Simulation summary

a fit to the RPA's screening (on r2SCAN's bands) predicts that CaLu2O4 in Fd-3m has a range-separation parameter μ of 1.40 Å⁻¹.
r2SCAN+rVV10 gives HgHfO₃ in R-3c, No. 167 a density ρ of 10.98 g/cc, an energy above the lowest-energy combination of other phases of 68 meV atom⁻¹ and an energy of cohesion of 5.62 eV/atom.
r2SCAN+rVV10 gives MnNiAs in P4/nmm, No. 129 an atomic volume of 13.8 Å³/atom.
DFT-r2SCAN predicts that lead bromide iodide in Pnma, No. 62 has an atomic volume of 34.6 Å³/atom.
DFT-PBE gives LiAl2C2 in P-3m1 a magnetic moment per atom of 0.00 μB/atom.
r2SCANh gives chalcopyrite copper aluminum disulfide in I-42d, No. 122 an atomic volume of 18.4 Å³/atom. In the lab, it shows a volume of 18.57 Å³/atom (diffraction).
DFT-PBE predicts that ScCoC₂ in P4/nmm, No. 129 has a magnetic moment per atom of 0.00 μB/atom.
DFT-r2SCAN gives RbTlH₂ in Cmcm, No. 63 an atomic volume of 24.4 Å³/atom.
DD-RSH-CAM with spin-orbit coupling gives BaLu₂O₄ in Cmcm, No. 63 a computed band gap Eg of 5.75 eV.
r2SCAN+rVV10 gives KBaSb in P-62m, No. 189 an atomic volume of 40.1 Å³/atom.
DFT-PBE gives CoAlF₆ in Fm-3m, No. 225 a magnetic moment per atom of 0.00 μB/atom.
r2SCAN+U+rVV10 gives NaMnTiBr₆ in P312, No. 149 an atomic volume of 27.8 Å³/atom.
PBEsol, harmonic gives Li₂Mg(CO₃)₂ in P-1, No. 2 a lowest zone-centre optic phonon wavenumber calculated with PBEsol (negative when imaginary) of 129 cm-1, a PBEsol maximum zone-center phonon frequency without the nonanalytic term of 1477 cm-1, a lowest cell-doubling zone-boundary phonon frequency from PBEsol (imaginary frequencies given as negative) of 57 cm-1, a largest imaginary phonon frequency from PBEsol (shown as negative, 0 if none) of 0 cm-1, a highest phonon frequency calculated with PBEsol of 1617 cm-1 and a PBEsol mean phonon frequency ⟨ω⟩ of 563 cm-1.
DFT-HSE06 gives Tl₂Be₃S₄ in C222, No. 21 a computed band gap Eg of 1.83 eV.
DD-r2SCANH with spin-orbit coupling gives KCuSe in I4/m, No. 87 a computed band gap Eg of 1.00 eV.
r2SCAN+rVV10 predicts that RbCaBi in Pnma, No. 62 has a formation enthalpy of -0.86 eV/atom.
r2SCAN+rVV10 predicts that (C₂H₈N)₂(Br₂)Cl₂ in C2/m, No. 12 has a formation enthalpy of -0.35 eV/atom.
DFT-r2SCAN gives CuMgGaO₄ in Imma, No. 74 a density ρ of 5.24 g/cc, an energy above the lowest-energy combination of other phases of 12 meV atom⁻¹ and an energy of cohesion of 4.66 eV/atom.
r2SCAN+rVV10 predicts that copper niobium sulfide in I-42m, No. 121 has an atomic volume of 19.0 Å³/atom. In the lab, Cu3NbS4 (P-43m) shows a volume of 20.80 Å³/atom (294 K, diffraction).
DFT-r2SCAN predicts that Zr₂TiNS₂ in P6₃/mmc, No. 194 has a density ρ of 5.69 g/cc, an energy above the lowest-energy combination of other phases of 118 meV atom⁻¹, an energy of cohesion of 6.23 eV/atom and a density of states at the Fermi energy of 0.23 per eV per atom.
DFT-HSE06 gives RbVO2 in I-42d a computed band gap Eg of 1.76 eV.
DFT-r2SCAN gives Y₆CoBi₂ in P-62m, No. 189 an absolute value of the volume change per inserted fluorine atom of 6.6 Å3.
DFT-HSE06 predicts that Tl₂HgSe₄ in I-42d, No. 122 has a computed smallest direct gap of 1.41 eV.
r2SCAN+rVV10 predicts that BaNi₂GaGe in Pnma, No. 62 has an atomic volume of 20.3 Å³/atom.
DFT-r2SCAN predicts that EuBe₃Al₂O₇ in Cm, No. 8 has an atomic volume of 9.1 Å³/atom.
DFT-HSE06 gives W3TeSe5 in Cmc21 a computed band gap Eg of 1.36 eV.
DFT-r2SCAN gives CrAu2 in C2/m a computed band gap Eg of 0.00 eV.
DFT-r2SCAN predicts that D019 Fe₃Ge has a magnetic moment per atom of 1.91 μB/atom. In the lab, it shows a saturation moment per atom of 1.5 μB (hexagonal).
r2SCAN+D4 predicts that Sb2N2Se3F12 in P1 has an atomic volume of 16.0 Å³/atom.
DFT-r2SCAN gives Fe4NiZnB4 in Pmm2 a B0 of 213 GPa.
DFT-PBE gives BaAg₂(CN)₄ in I4/mmm, No. 139 (compare: mixture) a PBE-optimized volume of 21.23 Å³/atom and a PBE formation energy of 0.020 eV/atom.
DFT-r2SCAN gives Hg₃Au₂S₄ in Pban, No. 50 a formation enthalpy of -0.17 eV/atom.